WMo2 in P-3m1, #164 (uniaxial strain ∥ [0001]: +3%, transverse dimensions constant) was studied in PBEsol (remark: without LO-TO splitting), where its highest phonon wavenumber at q = 0 (without LO–TO splitting) equals 232 cm^-1.

Ba2FeNbO6 (barium ferroniobate) in P4/mmm, #123 ((001) plane strained biaxially by +2.4%) was studied in PBEsol, where its lattice strain Δd/d0 of the (001) planes equals -2.277 %.

CuAu-I ordered InGaAs2 in P-4m2 was studied in PBE, where its energy difference ΔE with respect to the Cm phase equals 5.44 meV atom⁻¹.

HfTaC2 in P-4m2, #115 was studied in vdW-DF, where its volume equals 15.3 Å3/atom.

Hf2SSe2Te in P3m1, #156 (P3m1 site ordering, fraction of unlike pairs = 20%) was studied in SCAN, where its average DOS within approximately ±0.4 eV of the Fermi level equals 0.160 states/eV per atom.

FeGa in Pm-3m, #221 (lattice fixed to that of RuGa) was studied in LDA, where its magnetic moment per atom equals 0.39 μB per atom.

Within r2SCAN, HfZrN2 in P-6m2, #187 (uniaxial [0001] strain of -3%) is found to have a volume of 11.6 Å3/atom.

Ba2PCl in R-3m, #166 ((10-10) plane strained biaxially by +3%) was studied in PBEsol (remark: doubtful), where its mean electronic dielectric constant ε∞ equals 5.666 and its long-wavelength refractive index n∞ averaged over polarisation directions equals 2.380.

gamma′-Fe4C (ferromagnetic order) was studied in PBE, where its average DOS within approximately ±0.4 eV of the Fermi level equals 0.996 states/eV per atom, its degree of spin polarisation around EF equals -48.88 % and its highest spin magnetic moment among all atomic sites equals 3.025 μ_B.

Within PBE+U, RbNiRhF6 in Imma, #74 is found to have a formation energy from the elements of -2.35 eV/atom.

Within LDA, In3Ga2AlP6 in Cm, #8 ((001) plane strained biaxially by +0.75%) is found to have a lattice constant a of 20.83 angstrom, a cell length b of 4.000 angstrom, a cell length c of 6.860 angstrom, a ρ_calc of 4.303 g/cm3, an average nearest-neighbour interatomic distance of 2.392 angstrom and a shortest Al nearest-neighbour distance of 2.362 angstrom.

W3TaS4Se4 in P-6m2, #187 (lattice fixed to that of W3VS4Se4) was studied in PBE (remark: doubtful), where its average DOS within approximately ±0.4 eV of the Fermi level equals 0.212 states/eV per atom.

HgZnSe2 in R3m was studied in AM05 (remark: without LO-TO splitting), where its highest phonon wavenumber at q = 0 (without LO–TO splitting) equals 224 cm^-1.

SC16 copper monobromide was studied in PBE (remark: without LO-TO splitting), where its highest phonon wavenumber at q = 0 (without LO–TO splitting) equals 178 cm^-1. Experiment gives CuBr (F-43m) a highest zone-centre phonon of 135 cm⁻¹ (77 K, inelastic neutron scattering).

A sheet of Ti3SeS5 (on the lattice of Hf3SeS5) was studied in PBEsol (remark: doubtful), where its IP equals 6.09 eV.

Within PBEsol, BaCO3 (barium carbonate) in C2/m, #12 is found to have a formation energy from the elements of -2.32 eV/atom. As measured, BaCO3 (witherite, Pnma) has a formation enthalpy of -1219 kJ/mol, or -2.527 eV/atom (298 K).

Within TPSS, WRh3 in P63/mmc is found to have a computed Eg of 0.00 eV.

HfWO4 in Cmmm, #65 (uniaxial strain ∥ [001]: -3%, transverse dimensions constant) was studied in r2SCAN, where its average DOS within approximately ±0.2 eV of the Fermi level equals 0.616 states/eV per atom, its E(ε) − E(0) equals 12.28 meV atom⁻¹ and its σ (uniaxial, tension positive) equals -11.44 GPa.

Within LDA, CdO in Fm-3m (at 16 GPa) is found to have an average DOS within approximately ±0.2 eV of the Fermi level of 0.030 states/eV per atom.

VF2 (vanadium difluoride) in P4_2/mnm, #136 ((001) plane strained biaxially by +0.5%) was studied in mBJ, where its magnetic moment per atom equals 1.00 μB per atom.

FeCoSi in Pnma, #62 was studied in PBE, where its volume equals 11.0 Å3/atom.

RhCo4 in R-3m, #166 was studied in PBEsol (remark: doubtful), where its average DOS within approximately ±0.2 eV of the Fermi level equals 1.169 states/eV per atom and its degree of spin polarisation around EF equals -51.27 %.

Within PBE+D4, MgCd2ZnO4 in Pm (-1.6% biaxial strain in the (100) plane) is found to have an effective mass of electrons of 0.14 m_0.

GaAl5N6 in P3m1, #156 was studied in PBEsol, where its volume equals 10.6 Å3/atom.

Within PBE, Cu2OSe in P-6m2, #187 is found to have an average DOS within approximately ±0.2 eV of the Fermi level of 0.686 states/eV per atom and a Fermi velocity averaged over the Fermi surface of 2.654 10⁵ m/s.

CrSBr (chromium thiobromide) in Pmmn, #59 (opposite spins on successive (010) layers) was studied in rev-vdW-DF2, where its highest spin magnetic moment among all atomic sites equals 2.777 μ_B and its energy referenced to the state obtained from a ferromagnetic (FM) initial guess equals 54.85 meV per Cr atom. In experiments on CrSBr (orthorhombic FeOCl-type, Pmmn), the ordered moment is 3.09 μB (for Cr, 1.8 K, neutron powder diffraction).

Within EAM (force field), Fe2Pt3Ni3 in Cmmm, #65 (uniaxial [010] strain of +1.5%) is found to have an E(ε) − E(0) of 0.739 meV atom⁻¹ and a σ (uniaxial, tension positive) of 1.337 GPa.

Within PBEsol, AgThCuS3 in Cmcm, #63 (lattice fixed to that of KThCuS3) (remark: without LO-TO splitting) is found to have a highest phonon wavenumber at q = 0 (without LO–TO splitting) of 301 cm^-1.

Within revTPSS, Sn3Ge4Si3 in Cm, #8 ((11-20)-plane biaxial strain: +3%, cell clamped out of plane) is found to have an E(ε) − E(0) of 20.11 meV atom⁻¹ and an average in-plane stress (tensile positive) of 3.809 GPa.

Li3AsO4 (lithium orthoarsenate) in Pmn2_1, #31 ((001) plane strained biaxially by +1.5%) was studied in HSE06@PBE, where its computed minimum direct band gap equals 6.099 eV.

In5Sn in R32, #155 was studied in MACE-MPA-0 (machine-learned potential), where its elastic modulus C11 equals 33.79 GPa, its elastic modulus C12 equals 31.37 GPa, its elastic modulus C13 equals 25.48 GPa, its elastic modulus C33 equals 46.56 GPa and its elastic modulus C44 equals -0.05 GPa.

Within HSE03, Au5HI4 in I4/mmm, #139 is found to have a computed Eg of 0.62 eV.